DFT results

| Crystal | Space group | Theory | Result | experiment |
|---|---|---|---|---|
| tetragonal AsFSrZn | P4/nmm | r²SCAN | total magnetic moment per atom 0.00 μB per atom | - |
| NaCl-type BrNa | - | r2SCAN+rVV10 | formation enthalpy -1.80 eV per atom | formation enthalpy = -361 kJ/mol, or -1.87 eV/atom (cubic, 298 K) |
| trigonal C4LiNaSi2 | P3m1 | r2SCAN+rVV10 with independent particles and HSE06's gap | ε_∞ (IPA) 5.18; polarization anisotropy of the absorption onset 1.49 eV; maximum theoretical power conversion efficiency (PCE) of a solar absorber layer 500 nm thick 17.6 %; absorption coefficient at 589 nm 0.00 per μm | - |
| rhombohedral AlB4Li2 | R-3m | r2SCAN+rVV10 | total magnetic moment per atom 0.00 μB per atom | - |
| Sr2AuO3 | C2/m | r²SCAN | calculated E_P at the smallest direct gap 3.40 eV; calculated blueshift of the optical absorption onset from the electronic band gap 0.01 eV | - |
| hexagonal ordered Rb0.25K0.75Te | P-6m2 | r²SCAN | calculated E_P at the smallest direct gap 0.00 eV | - |
| tetragonal RhSiSr3 | P4/nmm | GGA-PBEsol | total magnetic moment per atom 0.00 μB per atom | - |
| MgWO4 | C2/m | r²SCAN | cell volume per atom 12.7 Å³ per atom | MgWO4 (P2/c): volume = 11.00 Å³/atom (diffraction) |
| orthorhombic ClIn | Cmcm | HSE | calculated minimum direct band gap 1.57 eV | - |
| cubic Al2Ho | Fd-3m | r²SCAN | cell volume per atom 19.8 Å³ per atom | - |
| cubic Al2PdPt | Fm-3m | r²SCAN | hyperbolic bandwidth 0.00 eV; C* (CIE L*C*h) 36; L* 75; color coordinate a* 28; CIE b* 22; lowest principal plasma energy 8.08 eV | - |
| tetragonal BaRhSn3 | I4mm | r²SCAN | formation enthalpy -0.65 eV per atom | - |
| CrB-type GeY | - | GGA-PBEsol | ρ(300 K) 25.2 micro-ohm cm | resistivity = 79 μΩ cm (298 K) |
| orthorhombic Cu2RbS4V | Ama2 | r²SCAN | formation enthalpy -0.99 eV per atom | - |
| orthorhombic MgO3Se | Pnma | HSE | calculated bandgap 5.60 eV | - |
| tetragonal CdGeLi2O4 | I-42m | r²SCAN | total (electronic + ionic) dielectric constant 7.6 | - |
| rhombohedral CaCl6Te | R-3 | r2SCAN+rVV10 | total magnetic moment per atom 0.00 μB per atom | - |
| rhombohedral InScSi2Te6 | R3 | r2SCAN, averaged at 300 K | ⟨m_h*⟩ 1.23 m_0 | - |
| cubic IrSbTe | P2_13 | HSE | calculated bandgap 1.22 eV | - |
| hexagonal Li2PdRh2Zn | P-6m2 | r²SCAN | frequency of the lowest Γ-point optical mode 38 1/cm; ω_max(Γ) without LO-TO splitting 429 1/cm | - |
| TiBe | Pm-3m | r²SCAN | mass density 3.76 g/cc; decomposition energy ΔE_d (compound minus competing phases) 27 meV/atom; cohesive energy of the solid 4.40 eV per atom; density of states at the Fermi level 0.24 per eV per atom | - |
| RbLiWO4 | P31c | r²SCAN | mass density 4.45 g/cc; cohesive energy of the solid 5.49 eV per atom | - |
| cubic Al16Ir7Sc6 | Fm-3m | r²SCAN | color coordinate difference a* − b* -8 | - |
| trigonal Ge2K2O7Pb2 | P-3 | r²SCAN | total magnetic moment per atom 0.00 μB per atom | - |
| trirutile-type MgO6Ta2 | - | HSE | total (electronic + ionic) dielectric constant 30.6 | static permittivity = 28 (powder, microwave dielectric measurement) |
| monoclinic B2C4Mg3N4 | C2/m | r2SCAN, of the electrons alone, at long wavelengths | birefringence 0.876; index of refraction (n) 2.451 | - |
| Cs2SnP2 | Ibam | r²SCAN | cell volume per atom 37.8 Å³ per atom | - |
| hexagonal Rb3Sb | - | r2SCAN+rVV10 | mass density 3.28 g/cc; decomposition energy ΔE_d (compound minus competing phases) -52 meV/atom; cohesive energy of the solid 1.84 eV per atom | Rb3Sb (cubic): density = 3.64 g/cm³ (X-ray density) |
| LiPSe2 | Cc | HSE | calculated bandgap 1.63 eV | - |
| orthorhombic H3Li2Pt | Immm | r²SCAN | total magnetic moment per atom 0.00 μB per atom | - |
| rhombohedral BaO3Te | R3m | r²SCAN | calculated minimum direct band gap 1.69 eV | BaO3Te (P21/m): smallest direct gap = 3.8 eV (powder, diffuse reflectance) |
| orthorhombic CClTa | Pmmn | r2SCAN+D4 | cell volume per atom 18.6 Å³ per atom | - |